First-principles data

We ran HSE06 on Rb$_{2}$PbSb$_{2}$ in Ibam and found that its volume is 46 Å³/atom. When V6Mn4CoPd in I4/mmm is calculated with PBEsol, the volume is 12 Å³/atom. When NaBaAgSnS$_{4}$ in I-4 (under 2 GPa pressure) is calculated with r2SCAN, the volume is 25 Å³/atom. We ran PET-OMat-S (machine-learned potential) on HfMnAu4 in C2/m and found that its volume is 18 Å³/atom. When Li$_{2}$HfZn$_{3}$ in P4/mmm is calculated with PBEsol, the volume is 15 Å³/atom. We ran r2SCAN on In3GaSe6 in R3 and found that its volume is 25 Å³/atom. We ran PBEsol on Li$_{2}$ScAlO$_{4}$ in I-42m and found that its volume is 11 Å³/atom. We ran PBEsol on β-tin in I4$_{1}$/amd and found that its volume is 27 Å³/atom. Experiment gives it a volume of 27.06 Å³/atom (298 K, diffraction). We ran PBEsol on Cs2GeP2 in Ibam (-2.4% biaxial strain in the (100) plane) and found that its volume is 32 Å³/atom. We ran rVV10 on Re$_{3}$Se$_{4}$Te$_{2}$ in P-3m1 and found that its volume is 23 Å³/atom. When BeCd$_{3}$Se$_{4}$ in P-43m is calculated with PBEsol+D3(BJ), the volume is 24 Å³/atom. When Mg$_{2}$GeSe$_{4}$ in Fd-3m is calculated with PET-MAD-S 1.6 (machine-learned potential), the volume is 23 Å³/atom. We ran HSE06 on Ta$_{2}$WTi in Fm-3m and found that its volume is 17 Å³/atom. We ran PBEsol on TaMoNiPt in Pmmm and found that its volume is 14 Å³/atom. When chalcopyrite CuBSe$_{2}$ (under biaxial strain of +1% in the (001) plane) is calculated with r2SCAN, the volume is 17 Å³/atom. When Ba$_{3}$As$_{6}$N$_{8}$O$_{6}$ in P-3 is calculated with SevenNet-0 (machine-learned potential), the volume is 16 Å³/atom. When indium vanadate in I4$_{1}$/amd is calculated with PBEsol, the volume is 12 Å³/atom. In the lab, InVO4 (Cmcm) shows a volume of 13.53 Å³/atom (diffraction). We ran HSE06 on K2Li2PbO4 in C2/m and found that its volume is 13 Å³/atom. When Cd$_{5}$Zn in P-6m2 is calculated with HSE06, the volume is 21 Å³/atom. We ran rev-vdW-DF2 on LuRu3B in Pm-3m and found that its volume is 14 Å³/atom. We ran Stillinger-Weber (force field) on zinc-blende HgSe in F-43m and found that its volume is 28 Å³/atom. As measured, it has a volume of 28.15 Å³/atom (diffraction). We ran BLYP on MgCdZn$_{3}$S$_{5}$ in R3m and found that its volume is 23 Å³/atom. We ran MACE-MPA-0 (machine-learned potential) on YZrIn in I4mm and found that its volume is 25 Å³/atom. When MgCdZnS$_{3}$ in P1 is calculated with r2SCAN, the volume is 22 Å³/atom. We ran SevenNet-l3i5 (machine-learned potential) on CeZrPd2Sb2 in C2/m and found that its volume is 22 Å³/atom. We ran LDA on PtCu2Al4 in Cmmm and found that its volume is 14 Å³/atom. We ran rev-vdW-DF2 on Ru2PtAl3 in P2/m and found that its volume is 14 Å³/atom. When 3R-MoSSe is calculated with PET-OMat-S+D3(BJ) (machine-learned potential), the volume is 18 Å³/atom. When BaAgI$_{3}$ in C2/m is calculated with r2SCAN, the volume is 42 Å³/atom. When GaAl$_{6}$N$_{3}$P$_{4}$ in R3m is calculated with r2SCAN, the volume is 16 Å³/atom. We ran vdW-DF3-opt1 on ZrPtGe$_{2}$ in P4/nmm and found that its volume is 17 Å³/atom. When Cu2HgSnS4 in I-42m is calculated with optPBE-vdW, the volume is 22 Å³/atom.